TiMo3SSe7 in Pm was studied in r2SCAN (remark: doubtful: it includes the strain energy of another functional's geometry), where its formation energy from the elements equals -0.83 eV/atom.
Sb4SSe3Te2 in R3m (ε_biax = -2% in the (0001) plane) was studied in TASK, where its effective mass of electrons equals 0.23 m_0.
CoNi in P4/nmm was studied in LDA, where its atomic volume equals 10.0 Å³/atom.
LiFeBr2I2 in C2 (+1.5% biaxial strain in the (001) plane) was studied in r2SCAN, where its magnetic moment equals 0.00 μ_B/atom.
AgP3O8 in C2/m was studied in DD-r²SCANH, where its theoretical direct gap E_g,dir equals 6.790 eV and its median optical excitation energy equals 16.50 eV.
In the lab, Ag2O3 (Fdd2) shows a volume of 12.36 Å³/atom (diffraction). Within MACE-MPA-0 (machine-learned potential), Ag2O3 in Fdd2 is found to have an atomic volume of 13.4 Å³/atom.
ErCuO3 in R-3c was studied in SevenNet-0 (machine-learned potential) (remark: not the ground state), where its atomic volume equals 10.8 Å³/atom.
As measured, MgSiP2 (I-42d) has a band gap of 2.34 eV (chalcopyrite, UV-vis-NIR transmittance). chalcopyrite magnesium silicon phosphide in I-42d was studied in HSE06, where its theoretical electronic band gap equals 2.00 eV.